First-principles data

Ta4MnS8 (#194), -1.2% (0001) biaxial strain by PBE → calculated VBM–CBM gap 0.00 eV [lab value: unstrained Ta4MnS8 (P63/mmc): band gap 0 eV (metallic, no gap)]
Ag2S (disilver sulfide) (#63), +1.2% (100) biaxial strain by PBEsol → strain energy per atom 0.136 meV/atom, avg. in-plane stress (+ = tension) 0.148 GPa
312 MAX phase Ti3C2Ge, ε_[1-100] = -2%, uniaxial by PBEsol → calculated VBM–CBM gap 0.00 eV [lab value: unstrained Ti3C2Ge (MAX phase, P63/mmc): band gap 0 eV (a metal, no gap)]
Ti2N (dititanium nitride) (#141), using the Mo2N cell parameters by LDA → DOS near EF (about ±0.2 eV) 0.596 states/eV per atom
NaYF4 (sodium yttrium tetrafluoride) (#166) by PET-MAD-S 1.6 (machine-learned potential) → bulk modulus K 58 GPa
HfSnS2Se2 (#156) by HSE06 → calculated VBM–CBM gap 1.39 eV
CdMgSTe (#160) by GLLB-SC → calculated VBM–CBM gap 2.02 eV
B1 yttrium(III) nitride by PBE0 → calculated min. direct gap 2.304 eV [lab value: smallest direct gap 1.45 eV (powder, optical absorption edge)]
LaTaO4 (Cmc21) by MACE-MPA-0+D3(BJ) (machine-learned potential) → formation energy -3.47 eV/atom
RuB2 (ruthenium diboride) (#70) by PBEsol → calculated VBM–CBM gap 0.00 eV [lab value: RuB2 (Pmmn): band gap 0 eV (a metal, no gap)]
NbWO4 (Cmmm), at 2 GPa by PBE → DOS near EF (about ±0.2 eV) 0.489 states/eV per atom
CsI (caesium iodide) (#221), using the CsBr cell parameters by PBE (remark: without LO-TO splitting) → highest optical phonon frequency at Γ 77 cm-1 [lab value: unstrained CsI (Pm-3m): highest zone-centre phonon 63.7 cm⁻¹ (give or take 1.7)]